GdBrCl2 [C2/m, #12] by r2SCAN+rVV10 → volume per atom 32.3 Å³/atom
Ga3AlSbAs3 [P63mc, #186] by r2SCAN+rVV10 → volume per atom 24.0 Å³/atom
antifluorite K2O [Fm-3m] by r²SCAN → volume per atom 21.5 Å³/atom; vs measured: volume 22.22 Å³/atom (diffraction)
AcMg2PdSi [I4/mmm, #139] by r²SCAN → volume per atom 22.3 Å³/atom
YCo3B2 [P6/mmm, #191] by r²SCAN → volume per atom 10.7 Å³/atom; vs measured: volume 11.18 Å³/atom (diffraction)
La3Au4Ge4 [Immm] by r²SCAN → volume per atom 22.1 Å³/atom
CaZnOSe [P63mc] by r²SCAN → volume per atom 18.7 Å³/atom
RbPrSe2 [R-3m, #166] by r2SCAN+rVV10 → volume per atom 32.8 Å³/atom; vs measured: volume 32.34 Å³/atom (153 K, diffraction)
TaTeSe4 [Cmc21, #36] by optB86b-vdW → volume per atom 25.1 Å³/atom
barium fluorozirconate [R-3, #148] by r²SCAN → volume per atom 14.9 Å³/atom; vs measured: BaZrF6 (Cmme): volume 15.02 Å³/atom (293 K, diffraction)
KBa4B3N6 [Im-3m] by r²SCAN → volume per atom 18.6 Å³/atom
HP-bismuth trioxide by r²SCAN → volume per atom 16.1 Å³/atom; vs measured: Bi2O3 (P-421c): volume 16.88 Å³/atom (diffraction)